DFT results

Compound, Symmetry, Case, Method, Cell volume per atom [Å^3/atom], experimental value
monoclinic tungsten platinum selenide (WPtSe4), "P2/m, #10", -, optB88-vdW, 22.9, -
cubic Fe-Ru compound Fe7Ru, "Im-3m, #229", -, SevenNet-l3i5 (machine-learned potential), 11.6, -
rhombohedral antimony tritelluride, "R-3m, #166", -, DFT-LDA, 30.7, volume 31.24 Å³/atom (diffraction)
Ni2GeSi, Pmc21, -1.5% uniaxial strain along [100], DFT (PBEsol), 12.4, -
tetragonal Ti3Pt3Ge2Si, "I-4m2, #119", +3% isotropic strain within the (001) plane, PET-OMAD-S (machine-learned potential), 17.5, -
tetragonal nickel, "I4/mmm, #139", at 8 GPa, AM05, 10.1, Ni (Fm-3m) at ambient pressure: volume 10.94 Å³/atom (diffraction)
rhombohedral Zn6P3As, "R-3m, #166", -, PET-OMat-S (machine-learned potential), 19.3, -
tetragonal Ga2PSb, "P-4m2, #115", -, PBEsol+D3(BJ), 23.7, -